{"compound": "In2PBr", "space_group": "Pmn2_1, orthorhombic", "method": "DFT-PBEsol", "formation energy [eV/atom]": -0.25}
{"compound": "Ni2Cu3", "space_group": "C2/m, monoclinic", "method": "MACE-MPA-0 (machine-learned potential)", "shear modulus (Hill average) [GPa]": 61.69, "Young's modulus (Hill average) [GPa]": 163.0, "Poisson's ratio (Hill average)": 0.321, "longitudinal speed of sound in a polycrystal [km/s]": 5.132, "transverse speed of sound in a polycrystal [km/s]": 2.634, "elastic Debye temperature [K]": 389.1}
{"compound": "diamond cubic silicon", "method": "DFT-PBE", "volume [Å³/atom]": 20.5, "experiment": "volume = 20.02 Å³/atom (298 K, diffraction)"}
{"compound": "Al4TeSeS2", "system": "sheet", "method": "HSE06@PBE", "remark": "doubtful", "electron affinity [eV]": 3.60}